First-principles data

We ran LDA on trigonal W₂SSeTe₂ (#156) and found that its calculated widest gap in the density of states around E_F is 0.410 eV and its calculated ε(lowest unoccupied) − ε(highest occupied) is 0.410 eV.

When cubic CuH₃NCl (#199) is calculated with HSE06, the calculated widest gap in the density of states around E_F is 3.664 eV and the calculated ε(lowest unoccupied) − ε(highest occupied) is 3.664 eV.

When KFeCr2O8 (C2/m) is calculated with r2SCAN+rVV10 (remark: not the ground state), the calculated widest gap in the density of states around E_F is 1.170 eV and the calculated ε(lowest unoccupied) − ε(highest occupied) is 1.170 eV.

In the lab, undoped Sr2CuInO3S (P4/nmm) shows a band gap of 2.29 eV (powder, diffuse reflectance). We ran DD-r2SCANH on substitutional Ca on the Sr site (4-fold site) in tetragonal Sr₂CuInO₃S (#129) (1 in 8) and found that its calculated widest gap in the density of states around E_F is 2.413 eV and its calculated ε(lowest unoccupied) − ε(highest occupied) is 2.413 eV.

We ran DD-RSH-CAM on beta-germanium(IV) nitride and found that its calculated widest gap in the density of states around E_F is 4.491 eV and its calculated ε(lowest unoccupied) − ε(highest occupied) is 4.491 eV.

In experiments on undoped TaNO (C2/m), the band gap is 2.03 eV (powder, optical). When substitutional Ge on the Ta site (next to 3 N and 3 O) in γ-TaNO (1 in 12) is calculated with r²SCAN (remark: doubtful), the calculated widest gap in the density of states around E_F is 1.716 eV.

We ran ωB97X on substitutional Co on the Cu site in cubic CuBC₄N₄ (copper(I) tetracyanoborate) (#215) (1 in 4) and found that its calculated widest gap in the density of states around E_F is 4.468 eV, its calculated ε(lowest unoccupied) − ε(highest occupied) is 0.000 eV, its net μ_spin per cell is 2 Bohr magnetons and its largest on-site spin moment is 2.107 Bohr magnetons.

When 2H-copper(I) aluminate (#194) is calculated with TASK, the calculated widest gap in the density of states around E_F is 2.691 eV and the calculated ε(lowest unoccupied) − ε(highest occupied) is 2.691 eV.

We ran OFR2 on Cd substituting for Mg in Mg2C3 (C2/m) (1 in 24) and found that its calculated widest gap in the density of states around E_F is 1.649 eV and its calculated ε(lowest unoccupied) − ε(highest occupied) is 1.649 eV.

Experiment gives undoped B3Si (Imma) a band gap of 2.0 eV (diffuse reflectance). When substitutional Se on the Si site (site 1 of 2) in beta-B₃Si (1 in 16) is calculated with LDA, the calculated widest gap in the density of states around E_F is 1.024 eV and the calculated ε(lowest unoccupied) − ε(highest occupied) is 1.024 eV.

We ran HSE06 on substitutional Si on the As site (site 3 of 3) in orthorhombic In₆AlPAs₆ (#44) (1 in 12) (remark: doubtful) and found that its calculated widest gap in the density of states around E_F is 0.411 eV, its net μ_spin per cell is 0.000 Bohr magnetons and its largest on-site spin moment is 0.000 Bohr magnetons.

When a neutral missing N atom (site 2 of 2) in triclinic BaCuN (#2) (36-atom cell) is calculated with HSE06, the calculated widest gap in the density of states around E_F is 0.584 eV and the calculated ε(lowest unoccupied) − ε(highest occupied) is 0.000 eV.

In the lab, undoped Bi2S3 (Pnma) shows a band gap of 1.3 eV (direct). When a neutral missing Bi atom (site 3 of 3) in triclinic Bi₂S₃ (bismuth trisulfide) (#2) (30-atom cell) is calculated with TASK, the calculated widest gap in the density of states around E_F is 1.817 eV and the calculated ε(lowest unoccupied) − ε(highest occupied) is 0.000 eV.

When a neutral Bi interstitial in triclinic Bi₃Sb₃Se₂Te₇ (#1) (30-atom cell) is calculated with TASK, the calculated widest gap in the density of states around E_F is 0.600 eV and the calculated ε(lowest unoccupied) − ε(highest occupied) is 0.000 eV.

In the lab, undoped BiNbO4 (P-1) shows a band gap of 3.36 eV (powder, diffuse reflectance). When substitutional H on the O site (site 8 of 8) in triclinic BiNbO₄ (bismuth orthoniobate) (#2) (6.25% H) is calculated with HSE06, the calculated widest gap in the density of states around E_F is 3.335 eV and the calculated ε(lowest unoccupied) − ε(highest occupied) is 0.000 eV.

When substitutional Te on the As site (site 1 of 5) in rhombohedral Ga₃Al₄P₂As₅ (#160) (1 in 15) is calculated with rSCAN, the calculated widest gap in the density of states around E_F is 1.536 eV and the calculated ε(lowest unoccupied) − ε(highest occupied) is 0.000 eV.

When substitutional Lu on the Ta site in M-type gadolinium orthotantalate (#15) (1 in 4) is calculated with r²SCAN, the calculated widest gap in the density of states around E_F is 3.893 eV and the calculated ε(lowest unoccupied) − ε(highest occupied) is 0.456 eV.

As measured, undoped SiO2 (phase not stated) has a band gap of 9.0 eV (indirect). When substitutional Nb on the Si site in alpha-cristobalite silicon dioxide (25% Nb) is calculated with r²SCAN (remark: doubtful: the cells may differ in a second way, such as a distortion that only some of them made, so their differences needn't come from the stated change), the calculated widest gap in the density of states around E_F is 3.012 eV and the calculated ε(lowest unoccupied) − ε(highest occupied) is 1.671 eV.

We ran PBE0 on substitutional Pb on the Zn site in perovskite zinc metagermanate (#62) (1 in 8) and found that its calculated widest gap in the density of states around E_F is 2.660 eV and its calculated ε(lowest unoccupied) − ε(highest occupied) is 2.660 eV.

We ran r2SCAN+D3(BJ)-ATM on As substituting for S (next to 3 Sn) in HfSnSSe3 (P3m1) (1 in 6) and found that its calculated widest gap in the density of states around E_F is 0.496 eV and its calculated ε(lowest unoccupied) − ε(highest occupied) is 0.000 eV.

Experimentally, undoped ZnSnSb2 (chalcopyrite, I-42d) has a band gap of 0.4 eV (298 K). When substitutional Si on the Sn site in tetragonal ZnSnSb₂ (zinc tin antimonide) (#122) (1 in 8) is calculated with r²SCAN, the calculated widest gap in the density of states around E_F is 0.201 eV and the calculated ε(lowest unoccupied) − ε(highest occupied) is 0.201 eV.

When substitutional Si on the Ga site (site 2 of 3) in tetragonal InGa₂As₃ (#115) (1 in 8) is calculated with HSE06, the calculated widest gap in the density of states around E_F is 0.681 eV and the calculated ε(lowest unoccupied) − ε(highest occupied) is 0.000 eV.

We ran HSE06 on substitutional Sr on the K site in tetragonal K₂NaMnCl₆ (#87) (1 in 6) and found that its calculated widest gap in the density of states around E_F is 2.231 eV, its calculated ε(lowest unoccupied) − ε(highest occupied) is 0.529 eV, its net μ_spin per cell is 13 Bohr magnetons and its largest on-site spin moment is 4.544 Bohr magnetons.

We ran HSE06 on a neutral missing B atom (site 2 of 2) in huntite-type YbAl₃B₄O₁₂ (40-atom cell) (remark: 4f levels left out; 4f moments left out) and found that its calculated widest gap in the density of states around E_F is 3.800 eV, its calculated ε(lowest unoccupied) − ε(highest occupied) is 2.336 eV, its net μ_spin per cell is 3 Bohr magnetons and its largest on-site spin moment is 0.800 Bohr magnetons.